Simulation summary

## Ba$_2$Y$_3$Si$_2$O$_8$F$_5$ (Pba2, no. 32)
r2SCAN results
energy of formation: -3.82 eV per atom

## RaPbF$_6$ (R$\bar{3}$, no. 148)
r2SCAN results
energy of formation: -2.95 eV per atom

## La$_3$CuCl$_3$ (Pm$\bar{3}$m, no. 221)
r2SCAN results
energy of formation: -1.66 eV per atom

## BaThF$_6$ (Pm$\bar{3}$, no. 200)
r2SCAN results
energy of formation: -4.17 eV per atom

## CoInO3 (R3c)
r2SCAN+U results
energy of formation: -1.47 eV per atom

## SrPdAl$_2$ (Cmcm, no. 63)
r2SCAN results
energy of formation: -0.66 eV per atom

## CaHgIn$_2$ (Cmcm, no. 63)
r2SCAN results
energy of formation: -0.42 eV per atom

## PrBr$_3$ (P6$_3$/m, no. 176)
r2SCAN+rVV10 results
energy of formation: -2.19 eV per atom
lab value: formation enthalpy = -892 kJ/mol (powder, 298.15 K, solution calorimetry in HCl)

## RbIn(CO$_3$)$_2$ (R$\bar{3}$, no. 148)
HSE06 results
energy of formation: -1.65 eV per atom

## Li$_2$SiP$_2$ (Cc, no. 9)
r2SCAN+rVV10 results
energy of formation: -0.60 eV per atom

## Li$_2$Ti$_3$ReSi$_3$ (Amm2, no. 38)
r2SCAN results
energy of formation: -0.50 eV per atom

## ZrBeB (P$\bar{6}$m2, no. 187)
r2SCAN results
energy of formation: -0.63 eV per atom

## Mg$_2$Pd$_5$Pb (P4/mmm, no. 123)
r2SCAN results
energy of formation: -0.51 eV per atom

## AuGaSiSe$_4$ (I$\bar{4}$, no. 82)
r2SCAN results
energy of formation: -0.44 eV per atom

## LaCuIn (P$\bar{6}$2m, no. 189)
r2SCAN results
energy of formation: -0.46 eV per atom

## Pb$_3$Ti$_2$O$_7$ (Imm2, no. 44)
r2SCAN results
energy of formation: -2.29 eV per atom

## In$_2$ZrCl$_6$ (Fm$\bar{3}$m, no. 225)
r2SCAN+rVV10 results
energy of formation: -1.69 eV per atom

## PtUO$_4$ (C2/m, no. 12)
r2SCAN results
energy of formation: -2.27 eV per atom

## RhIr$_3$B (R3m, no. 160)
r2SCAN results
energy of formation: -0.02 eV per atom

## RbTaMoO$_6$ (Cc, no. 9)
r2SCAN results
energy of formation: -2.59 eV per atom

## SnBrF$_3$ (P4/nmm, no. 129)
rev-vdW-DF2 results
energy of formation: -2.00 eV per atom

## ZnMoTeO$_6$ (P2$_1$2$_1$2, no. 18)
r2SCAN results
energy of formation: -1.67 eV per atom

## CsCuF$_4$ (P4/mmm, no. 123)
r2SCAN+rVV10 results
energy of formation: -2.25 eV per atom

## Na2MgCdF6 (R3)
r2SCAN results
energy of formation: -3.07 eV per atom

## Ca2Ga2I (P63/mmc)
r2SCAN results
energy of formation: -0.98 eV per atom

## K$_2$BaGa$_9$ (I$\bar{4}$m2, no. 119)
PBEsol results
energy of formation: -0.22 eV per atom

## KInCl$_3$F (P$\bar{6}$, no. 174)
r2SCAN results
energy of formation: -1.98 eV per atom

## ZrPtGa (P$\bar{6}$2m, no. 189)
r2SCAN results
energy of formation: -1.07 eV per atom

## BiTe$_2$ (P$\bar{3}$m1, no. 164)
vdW-DF3-opt2 results
energy of formation: -0.12 eV per atom

## tetragonal BaCN$_2$
r2SCAN results
energy of formation: -0.94 eV per atom
lab value: BaCN2 (phase not stated): formation enthalpy = -63.6 kcal/mol (298 K)

## K2NaFeF6 (Fm-3m)
r2SCAN+U results
energy of formation: -2.97 eV per atom

## HfTa$_2$H$_4$ (I4$_1$/a, no. 88)
r2SCAN+rVV10 results
energy of formation: -0.32 eV per atom